Computed values

## NbRh3Ga2 (space group P4/mmm), lattice fixed to that of VRh3Ga2
PBEsol results
min. optical phonon freq. at Γ (imag. as negative): 109.2 1/cm

## Y2O2Te (space group P-3m1)
r2SCAN results
min. optical phonon freq. at Γ (imag. as negative): 114.1 1/cm

## PtIn2 (space group I4/mcm)
PBEsol results
V/N: 20.1 Å³ per atom
measured: PtIn2 (Fm-3m): volume 21.37 Å³/atom (diffraction)

## B2 CoHf (space group Pm-3m), lattice fixed to that of CoIn
HSE06 results
remark: without LO-TO splitting
maximum zone-center phonon frequency (no LO-TO splitting): 170 1/cm